DFT results

According to HSE06+D3(BJ), monoclinic Bi<sub>2</sub>TeSe<sub>2</sub> (space group C2/m) has a calculated band gap of 0.8 eV. In the lab, Bi2TeSe2 (alloy, R-3m) shows a band gap of 0.25 eV (ARPES at 10-80 K).